First-principles data

formula; space group; system; functional; remark; result; experimental value
Sc₃InAl₂N₆ (scandium indium aluminum nitride); P3̄m1; at the lattice parameters of Sc₃GaAl₂N₆; r2SCAN; -; "mean distance to the nearest neighbour 2.131 Å; mean distance from the In site to its 6 nearest neighbours 2.237 Å"; -
Sc₄SnC₂Sb; P6̄m2; -; HSE06; -; "elastic constant C33 195.8 GPa; elastic constant C44 61.70 GPa; Poisson's ratio (Hill average) 0.244; longitudinal speed of sound in a polycrystal 6.110 km/s; transverse speed of sound in a polycrystal 3.553 km/s; elastic Debye temperature 447.8 K"; -
CaLaNi₂Si₄ (calcium lanthanum nickel silicide); Amm2; -; HSE06; -; density of states within about 0.2 eV of the Fermi level 0.312 states/eV per atom; -
Zr₂S₂SeTe; P3m1; -; r2SCAN+rVV10; -; lowest optical phonon at the zone centre (negative if imaginary) 25.06 cm⁻¹; -
Al₅Sb₂As₃; Cm; -; r2SCAN; -; mean electron effective mass 0.34 m_e; -
Al₂AsBi; R3m; -; r2SCAN; -; "density 5.141 g/cm³; mean distance to the nearest neighbour 2.555 Å; lattice constant a 4.251 Å; lattice constant c 41.83 Å; mean distance from the Bi site to its 4 nearest neighbours 2.684 Å"; -
Hg₃ZnTe₄ (mercury zinc telluride); Pm; uniaxial [100] strain of -3.6%; Stillinger-Weber (force field); without LO-TO splitting; highest zone-center phonon frequency 257 cm-1; -
La₂InGa₃Al₄ intermetallic; Amm2; -; MACE-MPA-0 (machine-learned potential); -; "shear modulus (Hill average) 31.24 GPa; Young's modulus (Hill average) 81.24 GPa; highest zone-centre vibration of the computed cell 291.5 cm⁻¹; energy of mixing from LaGa2Al2 and LaIn2Al2 in the I4/mmm structure -0.529 meV/atom; Poisson's ratio (Hill average) 0.300; longitudinal speed of sound in a polycrystal 4.460 km/s"; -
In₃B₂As₅; I4̄m2; -; PBEsol; -; lowest optical phonon at the zone centre (negative if imaginary) 26.94 cm⁻¹; -
YAu4Ag2; I4/mmm; -; PET-MAD-S 1.6 (machine-learned potential); -; formation energy -0.41 eV/atom; -
BaRu₂Sn₂ intermetallic; I4/mmm; -; PBEsol; -; "density of states within about 0.2 eV of the Fermi level 0.447 states/eV per atom; shear modulus (Hill average) 35.24 GPa; Young's modulus (Hill average) 91.49 GPa; elastic constant C11 140.9 GPa; elastic constant C12 53.83 GPa; elastic constant C13 52.74 GPa"; -
pyrite-type magnesium peroxide; -; under biaxial strain of -3% in the (001) plane; r2SCAN; -; "density 3.469 g/cm³; mean distance to the nearest neighbour 1.666 Å; shortest distance from Mg to its first shell of neighbours 2.021 Å; longest distance from Mg to its first shell of neighbours 2.086 Å; strain normal to the (001) plane 1.934 %"; unstrained MgO2 (Pa-3): density 3.3 g/cm³
SnSiGe₂; P3m1; uniaxial [11̄00] strain of +3%; r2SCAN; -; "energy relative to the unstrained cell 7.551 meV/atom; uniaxial stress, positive in tension 3.212 GPa"; -
NaSrScF₆ (sodium strontium scandium fluoride); P312; -; PBEsol; "doubtful: two programs disagree under PBEsol; without LO-TO splitting"; highest zone-center phonon frequency 499 cm-1; -
Ba₂Mg₃Si (barium magnesium silicide); R3̄m; -; PBEsol; -; phonon-limited resistivity at 300 K 53.8 μΩ cm; -
YZrB4; P6/mmm; -; r2SCAN; -; formation energy -0.86 eV/atom; -
Nb4Mo3Ru; Pmmm; -; r2SCAN; -; "lattice constant a 3.196 Å; lattice constant b 4.533 Å; lattice constant c 9.081 Å; density 9.601 g/cm³; mean distance to the nearest neighbour 2.760 Å"; -
Ba₄PbTe₅ (barium lead telluride); I4/mmm; -; BLYP; -; hole mass (harmonic mean over directions) 0.458 m_e; -
Ba₂CuO₂F₂; I4/mmm; -; TM; -; calculated band gap 0.00 eV; -
Mg₄ZnSSeTe₃; Cm; -; MACE-MPA-0 (machine-learned potential); -; volume 29.7 Å³/atom; -
La₄Y₂O₉ (lanthanum yttrium oxide); P3̄m1; -; LDA; doubtful: it includes the strain energy of another functional's geometry; formation energy -3.82 eV/atom; -
MgGeSe2; P-3m1; -; PBEsol; -; "lattice constant a 3.900 Å; lattice constant c 6.523 Å; density 4.925 g/cm³; mean distance to the nearest neighbour 2.762 Å"; -
Na₂H₂S; C2/c; -; PBEsol; -; volume 14.4 Å³/atom; -
CaAuZn3; I4mm; -; r2SCAN+D3(BJ)-ATM; -; volume 19.0 Å³/atom; -
ZrRuNiZn intermetallic; F4̄3m; -; MACE-MPA-0 (machine-learned potential); -; lowest optical phonon at the zone centre (negative if imaginary) 164.3 cm⁻¹; -
K₂PdS₂ (potassium palladium sulfide); Cmc2₁; -; r2SCAN+rVV10; -; formation energy -1.11 eV/atom; -
AuAgIn3Sn; Pmm2; -; HSE06; -; volume 24.4 Å³/atom; -
Ca₂Mg₂AsS₂Cl; Imm2; -; r2SCANh; -; calculated band gap 2.88 eV; -
Co2NbSi2; Fmmm; -; PBEsol+DMFT; -; "largest lasting moment of a d shell in the paramagnet 0.105 μB; largest instantaneous moment of a d shell 1.737 μB; mass enhancement of the quasiparticles 1.264"; -
SmRh3B; Pm-3m; -; PBEsol; -; "lattice constant a 4.179 Å; density 10.69 g/cm³; mean distance to the nearest neighbour 2.263 Å; mean distance from B to its 6 nearest neighbours 2.089 Å"; a = 4.195 Å (diffraction)
In₂Al₂NSb₃; P3m1; -; r2SCAN; without LO-TO splitting; highest zone-center phonon frequency 514 cm-1; -
Ti3MoIr2; Cmmm; +1% biaxial strain in the (001) plane; r2SCAN+SOC; -; volume 15.1 Å³/atom; -